DFT results

Task: estimate the DFT-HSE06 result for LuF3 in P63/mmc.
Answer: calculated minimum direct band gap 10.26 eV

Task: estimate the PBEsol+DMFT result for LaY2Co2B2O3 in I4/mmm (+1% biaxial strain parallel to (001), zero out-of-plane strain).
Answer: largest long-lived d-shell local moment in the paramagnetic state 0.078 μ_B, maximum short-time (τ = 0) d-shell moment 1.344 μ_B and QP mass enhancement 1.108

Q: What does DFT (LDA) give for C18H10Cl2O2S2 in P21/c?
A: The calculated band-gap energy is 1.13 eV.

Task: estimate the DFT-r2SCAN result for RhPt2Cu4Ni in I4/mmm (biaxially strained by -1.5% in the (001) plane).
Answer: calculated band-gap energy 0.00 eV

Task: estimate the DFT-PBEsol result for Cd2Zn2S3Se in P3m1 (remark: doubtful).
Answer: ε∞ (isotropic average) 6.552 and directionally averaged long-wavelength refractive index 2.560

Task: estimate the DFT-PBEsol result for GaInAs2 in Pmc21.
Answer: ΔHf -0.25 eV per atom

Q: What does MACE-MPA-0 (machine-learned potential) give for Rh5Pt3 in I-4m2?
A: The mean atomic volume is 14.6 Å3/atom.

Q: What does rVV10 give for MnH2 in I4/mmm (at 5 GPa) (remark: not the ground state)?
A: The magnetic moment per atom is 0.00 μ_B/atom.

Q: What does SCAN give for MnRu4CuGa2 in P4/mmm?
A: The density of electronic states g(E) within roughly 0.2 eV on either side of the Fermi level is 0.803 states/eV per atom, the spin polarization around the Fermi energy is 11.76 % and the largest local spin magnetic moment μ_spin is 2.938 μ_B.

Q: What does DFT-HSE06 give for MgTaRuIr in F-43m?
A: The calculated minimum direct band gap is 0.442 eV.

Q: What does TM give for Cd2LaRh in Cmcm?
A: The density of electronic states g(E) within roughly 0.2 eV on either side of the Fermi level is 0.573 states/eV per atom.

Q: What does PET-OMat-S (machine-learned potential) give for Na2HgMnCl6 in R3?
A: The Hill-averaged shear modulus GH is 6.49 GPa, the modulus of elasticity (Hill average) is 18.17 GPa, the stiffness matrix element C11 is 41.73 GPa, the stiffness matrix element C12 is 27.73 GPa, the stiffness matrix element C13 is 23.21 GPa and the stiffness matrix element C33 is 42.43 GPa.

Task: estimate the DFT-r2SCAN result for TiMoTaO6 in P-31c (-3% uniaxial strain along [11-20]).
Answer: magnetic moment per atom 0.33 μ_B/atom

Q: What does PET-MAD-S 1.6 (machine-learned potential) give for rock-salt YN?
A: The mean atomic volume is 14.8 Å3/atom.
In the lab, YN (Fm-3m) shows a volume of 14.50 Å³/atom (diffraction).

Task: estimate the DFT-r2SCAN result for Cd2GeSiN4 in I-42m (+3% biaxial strain parallel to (001), zero out-of-plane strain).
Answer: electron effective mass 0.13 m₀

Q: What does DFT-PBEsol give for Fe4IrAl5 in P4/mmm (+1.6% biaxial strain parallel to (001), zero out-of-plane strain)?
A: The nearest-neighbor distance averaged over all atoms is 2.506 angstrom, the shortest Al–X distance (X in the first shell) is 2.495 angstrom and the maximum distance from Al to its first-shell neighbors is 3.139 angstrom.

Q: What does vdW-DF2 give for InSiTe3 in P-31m (biaxially strained by -0.5% in the (0001) plane)?
A: The energy relative to the unstrained structure is 0.403 meV/atom and the average in-plane stress (σxx + σyy)/2 (tensile > 0) is -0.353 GPa.

Q: What does LDA+U give for 2H-CuCrO2 (up-down-up-down spin configuration)?
A: The calculated band-gap energy is 2.10 eV.
Experiment gives CuCrO2 (R-3m) a band gap of 3.2 eV.

Q: What does vdW-DF3-opt1 give for Ag2CuIn2 in I4mm?
A: The calculated band-gap energy is 0.00 eV.

Q: What does WC give for AlMn in P4/mmm (remark: not the ground state)?
A: The density of electronic states g(E) within roughly 0.4 eV on either side of the Fermi level is 1.366 states/eV per atom and the largest local spin magnetic moment μ_spin is 1.574 μ_B.
When AlMn (τ, P4/mmm) is measured, the ordered moment is 1.94 μB (for Mn).

Q: What does DFT-HSE06 give for Rb2Si2Se5 in C2/c (biaxially strained by -3.6% in the (001) plane)?
A: The mean atomic volume is 33.1 Å3/atom.

Task: estimate the SCAN+rVV10 result for La2CuAu3Sn4 in P-4m2.
Answer: density of electronic states g(E) within roughly 0.2 eV on either side of the Fermi level 0.366 states/eV per atom

Task: estimate the DFT-PBEsol result for FeCo3Pd in P-1 (uniaxial strain ∥ [010]: +0.5%).
Answer: calculated band-gap energy 0.00 eV

Q: What does DFT-PBEsol give for Eu2BiSb2 in Immm (at a pressure of 1 GPa)?
A: The maximum distance from Eu to its first-shell neighbors is 3.337 angstrom and the change in cell volume is -1.955 %.

Q: What does PBEsol+SOC give for VNiSi in P-62m (remark: not the ground state)?
A: The density of electronic states g(E) within roughly 0.2 eV on either side of the Fermi level is 0.922 states/eV per atom, the largest local spin magnetic moment μ_spin is 0.739 μ_B and the largest orbital moment magnitude on any atom is 0.011 μ_B.

Q: What does DFT-PBEsol give for Fe3Co4Mn3 in P3m1?
A: The density of electronic states g(E) within roughly 0.2 eV on either side of the Fermi level is 1.344 states/eV per atom, the spin polarization around the Fermi energy is 3.19 % and the largest local spin magnetic moment μ_spin is 0.543 μ_B.

Task: estimate the mTASK result for PtMoO4 in P2/c.
Answer: density of electronic states g(E) within roughly 0.4 eV on either side of the Fermi level 0.359 states/eV per atom

Task: estimate the PET-OMat-S (machine-learned potential) result for TiMnIrCu in P42/mmc.
Answer: stiffness matrix element C44 108.0 GPa, VRH Poisson's ratio 0.294, longitudinal sound speed in the polycrystalline material 4.893 km s⁻¹, vt (polycrystal) 2.643 km s⁻¹ and Debye temperature from elastic constants 368.6 K

Task: estimate the PET-MAD-S 1.6 (machine-learned potential) result for As3Te2S2 in C2/m.
Answer: Hill-averaged shear modulus GH 8.09 GPa, modulus of elasticity (Hill average) 21.33 GPa, VRH Poisson's ratio 0.319, longitudinal sound speed in the polycrystalline material 2.483 km s⁻¹, vt (polycrystal) 1.281 km s⁻¹ and Debye temperature from elastic constants 143.8 K

Q: What does DFT-r2SCAN give for Sc4ZrAu in P4/mmm?
A: The density of electronic states g(E) within roughly 0.2 eV on either side of the Fermi level is 1.363 states/eV per atom.

Q: What does DFT-PBEsol give for BaAl2ZrO6 in P4/mmm (at a pressure of 5 GPa)?
A: The mean atomic volume is 10.1 Å3/atom.

Task: estimate the SevenNet-l3i5 (machine-learned potential) result for Ir2PtPd in P4/mmm.
Answer: stiffness matrix element C44 96.17 GPa, VRH Poisson's ratio 0.364, longitudinal sound speed in the polycrystalline material 4.456 km s⁻¹, vt (polycrystal) 2.061 km s⁻¹ and Debye temperature from elastic constants 280.1 K